[DFT-HSE06] Cu16Cd7ZnSi8S32 (space group Cm, No. 8): computed band gap = 2.37 eV
[DFT-HSE06] GdSnSbO6 (space group P312, No. 149): computed band gap = 4.90 eV
[r²SCANh] CuIn2PSe2 (space group I-4m2, No. 119): computed band gap = 0.72 eV
[HSE06 with spin-orbit coupling] bismuth diselenide (BiSe2) (space group C2/m, No. 12): computed band gap = 0.70 eV
[DFT-HSE06] NdGaSi2O7 (space group P21/c, No. 14) (remark: 4f levels left out): computed band gap = 6.15 eV
[DFT-HSE06] ilmenite NaBiO3 (space group R-3): computed band gap = 2.79 eV; vs observed: band gap = 2.62 eV
[r²SCAN+U] Sr7Cu16FeO24 (space group C2, No. 5): computed band gap = 1.33 eV
[DFT-HSE06] MgZr5N6 (space group C2/m, No. 12): computed band gap = 0.00 eV
[DFT-HSE06] tritin tetroxide (Sn3O4) (space group P21/c, No. 14): computed band gap = 2.49 eV; vs observed: Sn3O4 (P21/c): band gap = 2.61 eV (nanostructure, diffuse reflectance)
[DFT-HSE06] CaB2C4 (space group Amm2, No. 38): computed band gap = 0.33 eV
[DFT-r2SCAN] OsSn (space group P213, No. 198): computed band gap = 0.21 eV
[HSEsol] Bi3PdTa12O36 (space group P1, No. 1): computed band gap = 2.48 eV